Crystal & Symmetry & observed & Method & Elastic shear modulus [GPa] & Young's modulus (Y) [GPa] \\
\hline
AgZn2InSe3S & P1, no. 1 & - & r2SCAN+rVV10 & 21 & 57 \\
rubidium fluoride & Cmcm, no. 63 & RbF (Fm-3m): shear modulus 12.7 GPa (single crystal, Voigt-Reuss-Hill average of single-crystal constants); RbF (NaCl structure, Fm-3m): Young's modulus 33.35 GPa (polycrystal, 298 K, Voigt-Reuss-Hill average of single-crystal constants, from single-crystal elastic constants) & r²SCAN & 12 & 32 \\
MgVO2 & P2/c & - & r²SCAN & 118 & 290 \\
SrCa3Cr4O8 & P4/mmm, no. 123 & - & r2SCAN+U & 83 & 204 \\